DFT results

| Compound | Space group | expt. | Method | Atomic volume [Å³ per atom] |
|---|---|---|---|---|
| LaOCl (lanthanum oxychloride) | P4/nmm, no. 129 | volume 19.46 Å³/atom (diffraction) | PET-OMat-S (machine-learned potential) | 19.9 |
| ScSbSe2Te | Cm, no. 8 | - | r2SCAN+rVV10 | 27.6 |
| Lu4Te3S2O2 | C2, no. 5 | - | PBEsol | 23.5 |
| VB (vanadium monoboride) | I4_1/amd, no. 141 | VB (Cmcm): volume 9.43 Å³/atom (diffraction) | PET-OMat-S (machine-learned potential) | 9.1 |
| alpha-PbO2-type tin dioxide | - | SnO2 (P42/mnm): volume 11.92 Å³/atom (diffraction) | rigid-ion Morse (force field) | 11.8 |
| SrCa2Te3 | Immm, no. 71 | - | PET-OMat-S+D3(BJ) (machine-learned potential) | 32.9 |
| MnFeIr4Ga8 | C2/m, no. 12 | - | PET-OMat-S (machine-learned potential) | 15.3 |
| Li3BrI2 | Imm2, no. 44 | - | PET-MAD-S 1.6 (machine-learned potential) | 29.8 |
| Sc5CuS8 | F-43m, no. 216 | - | r2SCAN | 21.2 |
| WRu2Al | P4/mmm | - | r2SCAN | 14.0 |
| ZrNH | P4/nmm, no. 129 | - | LDA | 11.0 |
| MgScAu2 | P6_3/mmc, no. 194 | - | r2SCAN | 19.2 |
| RbLiZnO2 | I-4m2 | - | LDA | 13.2 |
| In3PSb2 | P-3m1, no. 164 | - | PBEsol | 25.0 |
| CuAuAl2Se4 | I-4 | - | HSE06 | 23.0 |
| Mg2Zn6SeS3Te4 | Fmm2, no. 42 | - | HSE06 | 25.5 |
| NaLiTe | Pnma | volume 25.07 Å³/atom (diffraction) | HSE06 | 24.4 |
| Au2AgZn4 | R-3m, no. 166 | - | r2SCAN | 16.6 |
| PtPdSeS3 | Cm, no. 8 | - | rev-vdW-DF2 | 20.5 |
| ScGe2 (scandium digermanide) | Cmcm, no. 63 | - | PET-OMat-S (machine-learned potential) | 18.6 |
| Hg3Mg6Se4S2Te3 | Cm, no. 8 | - | PBEsol | 28.1 |
| AlGa4Sb3Se3 | Pmm2, no. 25 | - | PBEsol | 27.9 |
| Pb4SnS5 | C2/m, no. 12 | - | PET-OMAD-S (machine-learned potential) | 25.3 |
| Co7CuAg2 | Amm2 | - | r2SCAN | 12.6 |